Calculated properties

triclinic AlGa3As2Sb2 (space group #1) (P1 order with 42% unlike pairs) was studied in GGA-PBE, where its energy relative to the Cm order equals -16.01 meV/atom.
Within CHGNet 0.3.0 (machine-learned potential), stishovite (SiO2) (space group P42/mnm) is found to have an elastic constant C44 of 195.6 GPa, a Poisson's ratio (Hill average) of 0.209, a longitudinal speed of sound in a polycrystal of 9.936 km/s, a transverse speed of sound in a polycrystal of 6.027 km/s and an elastic Debye temperature of 989.9 K. Experimentally, it has a C44 of 252 GPa (stishovite (rutile structure), 298 K), a Poisson's ratio of 0.204 (ultrasonic sound velocities), a longitudinal speed of sound of 11.7 km/s (stishovite, 298 K, isotropic average from elastic moduli), a transverse speed of sound of 7.36 km/s (stishovite, 298 K, isotropic average from elastic moduli) and a Debye temperature of 1217 K (stishovite, from elastic constants, from room-temperature mean sound velocity).
Within GGA-PBEsol, tetragonal BaPbTi2O6 (barium lead titanium oxide) (space group #123) (-1.5% biaxial strain in the (001) plane) is found to have a volume of 12 Å³/atom.
Ga2Al3Sb2As3 (space group R3m) was studied in PET-MAD-S 1.6 (machine-learned potential) (remark: without LO-TO splitting), where its top optical phonon equals 374 cm-1.
orthorhombic Y2Ru2GeSi (space group #31) was studied in PET-OMat-S (machine-learned potential) (remark: without LO-TO splitting), where its top optical phonon equals 330 cm-1.
orthorhombic lithium iron(II) chloride (Li2FeCl4) (space group #65) was studied in GGA-PBEsol, where its density of states within about 0.2 eV of the Fermi level equals 0.588 states/eV per atom, its spin polarisation near the Fermi level equals -100 % and its largest spin moment on one atom equals 3.431 μB.
rocksalt germanium selenide (space group #225) was studied in r²SCAN, where its volume equals 22 Å³/atom. In the lab, GeSe (Pnma) shows a volume of 22.57 Å³/atom (diffraction).
rutile SnO2 (space group P42/mnm) (-1.5% uniaxial strain along [001]) was studied in GGA-PBE, where its lattice constant a equals 4.859 Å, its lattice constant c equals 3.194 Å, its density equals 6.638 g/cm³, its mean distance to the nearest neighbour equals 2.080 Å, its shortest distance from O to its first shell of neighbours equals 2.080 Å and its longest distance from O to its first shell of neighbours equals 2.103 Å. Experimentally, unstrained SnO2 (rutile, P42/mnm) has a = 4.735 Å. Experimentally, unstrained SnO2 (tetragonal, P42/mnm) has a density of 6.9 g/cm³.
rhombohedral sodium lutetium sulfide (NaLuS2) (space group #166) (+4.5% uniaxial strain along [1-100], other dimensions held) was studied in HSE06@PBE, where its calculated band gap equals 3.4 eV.
Within WC, rhombohedral NaKNb2O6 (sodium potassium niobium oxide) (space group #146) is found to have a mean electron mass of 0.56 m_e.
cubic W3SnC (tungsten tin carbide) (space group #221) was studied in GGA-PBEsol, where its volume equals 15 Å³/atom.
orthorhombic SnSi3Ge4 (space group #25) (+2% biaxial strain in the (001) plane) was studied in GGA-PBE, where its longest distance from Sn to its first shell of neighbours equals 2.665 Å and its strain normal to the (001) plane equals -1.515 %.